Simulation summary

When MgHg3Se2Te2 (P3m1) is calculated with PET-OMat-S (machine-learned potential), the formation energy per atom is -0.34 eV atom⁻¹.
We ran r²SCAN on a two-dimensional (2D) nanosheet of Bi2BrClO2 (+2% biaxial strain in its plane) and found that its mean distance to the closest neighbouring atom is 2.613 Å, its thickness between the outermost atoms is 5.388 Å, its shortest center-to-vertex distance in the Bi coordination polyhedron is 2.337 Å and its longest Bi–X distance (X = first-shell neighbor) is 2.337 Å.
When CFe2SnW (P4/mmm) (-2% biaxial strain in the (001) plane) is calculated with BLYP, the density of electronic states g(E) within roughly 0.2 eV on either side of the Fermi level is 0.609 states/eV per atom, the DOS spin polarization near EF is -38.31 % and the largest local spin magnetic moment μ_spin is 1.804 Bohr magnetons.
When the molybdenum gold selenide Mo2AuSe4 (Fd-3m) is calculated with PET-OMat-S (machine-learned potential) (remark: not the ground state), the modulus of rigidity (Hill average) is 34.39 GPa, the Young's modulus E in the Hill approximation is 87.71 GPa, the elastic stiffness constant C11 is 104.2 GPa, the elastic stiffness constant C12 is 45.51 GPa, the elastic stiffness constant C44 is 38.23 GPa and the Voigt-Reuss-Hill Poisson ratio ν_VRH is 0.275.
We ran HSE06+D3 on C6H6N2O5 (P21/c) (at 1 GPa) and found that its calculated band gap is 4.15 eV.
We ran GGA-PBEsol on ScMnGe (P4/nmm) and found that its B0 is 118 GPa.
When Mg3Pb4S7 (R-3m) (at 6 GPa) is calculated with GGA-PBEsol, the volume is 20.4 Å³ per atom.
When a sheet of CdPb5O6 is calculated with r²SCAN+rVV10 (remark: doubtful), the electron affinity is 2.12 eV.
We ran GGA-PBEsol on BCuSSe (P-4) and found that its volume is 15.1 Å³ per atom.
We ran SevenNet-0 (machine-learned potential) on the barium zirconium nickel antimonide BaZrNi2Sb2 (R3m) and found that its formation energy per atom is -0.71 eV atom⁻¹.
When AsInS (C2/m) is calculated with HSE06+D3(BJ), the electron effective mass m* is 0.20 m_e.
When the Ta-Ga compound Ta5Ga3 (I4/mcm) is calculated with r²SCAN, the formation energy per atom is -0.32 eV atom⁻¹. As measured, it has a formation enthalpy of -226.4 kJ/mol (powder, direct synthesis calorimetry at 1373 K).